## CoNi2PdGe4 [Pm, #6], lattice fixed to that of CoPt2PdGe4
PBEsol results
average nearest-neighbour interatomic distance: 2.405 angstrom
avg. NN distance at the Ni site (10 neighbors): 2.676 angstrom

## TiWMoCo [Imm2]
LDA results
electronic density of states near the Fermi level (within about 0.2 eV): 1.211 states/eV per atom
average band velocity magnitude at EF: 2.873 10⁵ m/s
largest on-site spin moment: 0.000 μ_B

## ScB4N5 [I-4, #82]
r2SCAN results
cell volume per atom: 7 Å3/atom

## C15 ZrCr2 [Fd-3m, #227]
r2SCAN results
cell volume per atom: 15 Å3/atom
experiment: volume 15.65 Å³/atom (diffraction)

## Ag2CeN2 [P-3m1], +2.4% biaxial strain in the (0001) plane
r2SCAN-L results
computed band gap: 0.0 eV

## Ti3Fe2Pt [P4/mmm]
PET-OMat-S (machine-learned potential) results
VRH shear modulus G: 65.99 GPa
Hill-averaged Young's modulus: 176.6 GPa
c11: 306.7 GPa
c12: 87.41 GPa
c13: 141.2 GPa
c33: 288.4 GPa

## In3Al2BP6 [P3m1, #156], pressure: 3 GPa
PBEsol results
cell volume per atom: 21 Å3/atom

## MgDy2S3 [P-3m1, #164]
PET-OMat-S (machine-learned potential) results
cell volume per atom: 20 Å3/atom

## TaSe2 [R-3m, #166], +2.4% axial strain in the [1-100] direction
HSEsol results
electronic density of states near the Fermi level (within about 0.2 eV): 0.454 states/eV per atom
average band velocity magnitude at EF: 6.153 10⁵ m/s

## RuNi3Al4 [P4/mmm, #123]
mBEEF results
cell volume per atom: 12 Å3/atom

## CuIrNiAl [Pmmm]
MS-B86bl results
electronic density of states near the Fermi level (within about 0.2 eV): 0.430 states/eV per atom
average band velocity magnitude at EF: 3.910 10⁵ m/s

## La6In2GaGe [F222]
HSE06 results
formation energy per atom: -0.6 eV atom⁻¹

## CsS3Cl [R3m]
AM05 results
remark: without LO-TO splitting
highest phonon wavenumber at q = 0 (without LO–TO splitting): 503 1/cm

## Sc3Ag2 [I4/mmm]
PBEsol results
formation energy per atom: -0.2 eV atom⁻¹

## Sr2Li2STeF2 [P4mm, #99]
rev-vdW-DF2 results
absorption edge at α = 10 μm⁻¹: 3.689 eV
spectral reflectance at 589 nm: 15.75 %
589 nm refractive index: 2.316
imaginary refractive index (589 nm): 0.000
193 nm refractive index: 1.899
imaginary refractive index (193 nm): 1.739

## LiAlSiGeO6 [P2], +1% biaxial strain in the (010) plane, other dimensions held
PET-OMat-S (machine-learned potential) results
strain-induced change in total energy: 2.206 meV/atom
direction-averaged in-plane stress σip (positive for tension): 2.456 GPa